Formula  Symmetry  System  Theory  Remark  Result  experimental value
orthorhombic As2CO5  Imm2  -  r2SCAN meta-GGA  doubtful: it includes the strain energy of another functional's geometry  formation enthalpy -0.88 eV/atom  -
Zr2TiS6  -  2D sheet, +2.4% uniaxial strain in its plane, at right angles to a shortest lattice vector  r2SCAN meta-GGA  -  IP 6.49 eV  -
monoclinic GaAl2Li3O6  C2/m  -  DFT (PBEsol)  -  formation enthalpy -2.57 eV/atom  -
InTe  -  2D sheet  DFT (PBE)  -  IP 5.46 eV  -
Sc2GeSiO7  Cm  -  SevenNet-0+D3(BJ) (machine-learned potential)  -  volume 12.1 Å³/atom  -
Ti  P6/mmm  -  PW91  -  average DOS within approximately ±0.4 eV of the Fermi level 1.130 states/eV per atom  -
tetragonal AlZnTi6C2  P4/mmm  -  DFT (PBEsol)  -  volume 14.1 Å³/atom  -
cubic spinel Zn2SiO4  -  on the lattice of Ni2SiO4  DFT-LDA  -  theoretical smallest direct gap 2.980 eV  unstrained Zn2SiO4 (willemite, R-3): band gap 5.4 eV
alpha-quartz SiO2  -  at 5 GPa  CHGNet 0.3.0+D3(BJ) (machine-learned potential)  -  volume 11.2 Å³/atom  SiO2 (P3121) at ambient pressure: volume 12.58 Å³/atom (diffraction)
ThP2C  R-3m  -  DFT (PBEsol)  without LO-TO splitting  highest phonon wavenumber at q = 0 (without LO–TO splitting) 1133 cm^-1  -
monoclinic InSc3Y4N8  P2/m  +2% uniaxial strain along [001], other dimensions held  DFT (PBEsol)  -  mean nearest-neighbour distance 2.323 angstrom; shortest N–X distance (X in the first shell) 2.275 angstrom; d_max from N to its first coordination shell 2.427 angstrom  -
Cd2SeTe  P-4m2  -  DFT (PBEsol)  without LO-TO splitting  highest phonon wavenumber at q = 0 (without LO–TO splitting) 168 cm^-1  -
löllingite (FeAs2)  -  -  MACE-MPA-0+D3(BJ) (machine-learned potential)  -  bulk modulus K 165 GPa  -
rhombohedral TiSi4C5  R3m  at 4 GPa  r2SCAN meta-GGA  -  directional harmonic mean hole mass ⟨1/m_h*⟩⁻¹ 0.699 mₑ  -
LiNbO3-type FeInO3  R3c  -  SevenNet-l3i5 (machine-learned potential)  not the ground state  lowest Γ-point phonon frequency excluding acoustic modes (imaginary reported as negative) 123.3 cm^-1  -
monoclinic MoSeTe  Pm  +1.6% biaxial strain in the (001) plane  HSE06@PBE  -  theoretical band gap E_g 0.98 eV  -